Calculated properties

| Crystal | Space group | System | experiment | Method | Remark | Result |
|---|---|---|---|---|---|---|
| TiSnS4 | Imma | - | - | DFT (LDA) | - | VRH shear modulus G 27.12 GPa; Hill Young's modulus EH 68.45 GPa; Poisson's ratio νH in the Hill approximation 0.262; longitudinal wave velocity of the polycrystalline aggregate 4.580 km s⁻¹; vt (polycrystal) 2.601 km s⁻¹; θD from the mean sound velocity 315.3 K |
| WN (tungsten nitride) | P6_3mc, hexagonal | neutral vacancy on the nitrogen sublattice (V_N), 36-atom cell, W-rich growth conditions | - | SevenNet-l3i5 (machine-learned potential) | - | defect formation enthalpy ΔHf 1.29 eV |
| Al2Ga2AsPSb2 | Pm | neutral Al-on-Sb antisite (site 2 of 2), 32-atom cell, from the pure elements | - | MACE-MPA-0 (machine-learned potential) | - | defect formation enthalpy ΔHf 1.24 eV |
| CsGaS2-mC16(001) | - | 8.3 Å thick layer | - | DFT-PBE | - | conduction band minimum below the vacuum level 2.66 eV |
| hexagonal CrSi2(0001) | - | 4.2 Å thick layer | CrSi2 (P6222): work function 3.9 eV (approximate mid-value of reported values) | DFT-HSE06 | doubtful | WF 4.67 eV |
| intermetallic Al3Sn | I4/mmm, tetragonal | - | - | DFT-PBEsol | - | near-Fermi-level density of states (DOS, window half-width ≈ 0.4 eV) 0.474 states/eV per atom |
| GaAlO3 (gallium aluminum oxide) | R-3, rhombohedral | (0001) surface plane, 13.4 Å thick layer | GaAlO3 (alloy, R-3c): band gap 6.45 eV (film, XPS energy-loss onset) | HSE06@PBE | - | theoretical Eg 5.27 eV |
| TiSiCO6 | P2, monoclinic | - | - | DFT-PBE | - | electron effective mass m* 2.61 m0 |
| Li2Mg3As2Se | P4/mmm, tetragonal | phosphorus atom occupying a selenium lattice site (P_Se), 1 out of 4 | - | DFT-PBEsol | - | near-Fermi-level density of states (DOS, window half-width ≈ 0.4 eV) 0.251 states/eV per atom |
| dhcp Co | P63/mmc | - | Co (phase not stated): saturation moment per atom 1.72 μB (saturation, low temperature) | DFT-PBEsol | - | magnetic moment per atom 1.61 μ_B/atom |
| Hg3STe2 | P3m1, trigonal | vanadium atom occupying a mercury lattice site (next to 4 Te), 1 out of 12 | - | DFT-PBE | doubtful: the moment doesn't fit the electron count, so bands are partly filled on this k-mesh | net μ_spin per cell 2.692 Bohr magnetons; maximum atom-resolved spin moment 2.075 Bohr magnetons |
| ordered Mo0.5W0.5Se2 | P-6m2, hexagonal | arsenic atom occupying a selenium lattice site (As_Se) (next to 3 Mo), 1 out of 16 | - | PBE+D3(BJ) | - | cell length a 3.286 Å; cell length c 12.53 Å; average bond length at the dopant site (3 nearest neighbors) 2.522 Å; lattice volume change on a per-atom basis -1.062 % |
| Cd5HgS6 (cadmium mercury sulfide) | P3m1, trigonal | - | - | DFT (LDA) | - | theoretical maximum gap around the Fermi energy 0.509 eV; theoretical energy separation between the highest filled and lowest empty states 0.509 eV |
| ordered Ge2.5Si0.5N4 | I-4, tetragonal | indium atom occupying a germanium lattice site (In_Ge) (site 2 of 2), 1 out of 10 | - | DFT (LDA) | - | net μ_spin per cell 1 Bohr magnetons; maximum atom-resolved spin moment 0.291 Bohr magnetons |
| Cs2PtH3F3 | Fmm2 | (110) surface, 12.4 Å film | - | DFT-r2SCAN | - | ionization potential 5.75 eV |
| Li2SiO3(110) | Cmc2_1, orthorhombic | 4.7 Å thick layer | - | DFT-PBEsol | - | conduction band minimum below the vacuum level 1.74 eV |
| Ba2ScTaS6 (barium scandium tantalum sulfide) | R-3, rhombohedral | (11-20) surface plane, 3.5 Å thick layer | - | PET-OMAD-S (machine-learned potential) | - | surface energy per unit area 0.78 J m-2 |
| θ-Al2O3(001) | C2/m, monoclinic | 21.9 Å thick layer | Al2O3 (phase not stated): electron affinity 1.92 eV | HSE06@PBE | - | conduction band minimum below the vacuum level 3.22 eV |
| TaTi3Si4 (tantalum titanium silicide) | Pmmm, orthorhombic | neutral vacancy on the titanium sublattice (V_Ti) (site 3 of 3), simulation box of 32 atoms | - | DFT-PBEsol | - | average displacement of first-nearest-neighbor atoms away from the defect site -0.070 Å; maximum atomic displacement in the host lattice 0.110 Å |
| NbWSSe3 | P3m1, trigonal | - | - | PBE+D3(BJ) | - | VRH shear modulus G 35.37 GPa; Hill Young's modulus EH 87.64 GPa; C11 182.1 GPa; C12 44.94 GPa; C13 11.76 GPa; C33 69.25 GPa |
| intermetallic RhPt | R-3m, rhombohedral | - | - | DFT-PBEsol | - | near-Fermi-level density of states (DOS, window half-width ≈ 0.2 eV) 1.682 states/eV per atom; average band velocity magnitude at EF 4.354 10⁵ m/s |
| TaVC2 | R-3m | (10-10) surface, 5.3 Å film | - | DFT-r2SCAN | - | near-Fermi-level density of states (DOS, window half-width ≈ 0.2 eV) 0.368 states/eV per atom |
| Cs3BrI2 | P4/mmm, tetragonal | - | - | HSE06@PBE | - | theoretical Eg (direct) 4.954 eV |
| ordered AlAs0.5Sb0.5(11-20) | R3m, rhombohedral | 12.7 Å thick layer | - | DFT-HSE06 | - | theoretical Eg 1.36 eV |
| Fe3Ge (iron germanide) | Pm-3m, cubic | (111) surface plane, 4.2 Å thick layer | - | DFT-r2SCAN | doubtful: it includes the strain energy of another functional's geometry | surface energy per unit area 1.73 J m-2 |
| zinc-blende AlSb | - | tin atom occupying an antimony lattice site (Sn_Sb), 1 out of 16 | - | DFT-PBE | doubtful: it includes the strain energy of another functional's geometry | substitution energy E_sub 1.13 eV |
| BiSbSe2Te | P2/m, monoclinic | - | BiSbSe2Te (tetradymite solid solution, R-3m): band gap 0.3 eV (77 K, scanning tunneling spectroscopy) | HSE06@PBE | - | theoretical Eg (direct) 0.687 eV |
| ordered Hf0.4Ti0.6N | C2/m, monoclinic | carbon atom occupying a nitrogen lattice site (C_N) (site 1 of 3), 1 out of 15 | - | DFT-PBEsol | - | substitution energy E_sub 1.80 eV |
| intermetallic Ta2AgCu3 | P3m1, trigonal | neutral tantalum antisite on the silver site (Ta_Ag), 24-atom supercell, referenced to the pure elements | - | DFT-PBEsol | - | defect formation enthalpy ΔHf 1.17 eV |
| TiSiC2 | P3m1, trigonal | bismuth atom occupying a titanium lattice site (Bi_Ti) (site 3 of 3), 1 out of 9 | - | DFT (LDA) | - | theoretical maximum gap around the Fermi energy 0.845 eV; theoretical energy separation between the highest filled and lowest empty states 0.000 eV |
| ScV2N2Br | P-6m2, hexagonal | - | - | DFT-PBE | - | heat of formation -0.92 eV per atom |
| intermetallic MnCoPt3Ni3 | P4mm, tetragonal | iron atom occupying a platinum lattice site (Fe_Pt) (next to 4 Co, 4 Ni and 4 Pt), x_Fe = 16.7% | - | AM05 | - | near-Fermi-level density of states (DOS, window half-width ≈ 0.4 eV) 1.102 states/eV per atom; degree of spin polarisation around EF -37.15 %; net μ_spin per cell 18.58 Bohr magnetons; maximum atom-resolved spin moment 3.255 Bohr magnetons |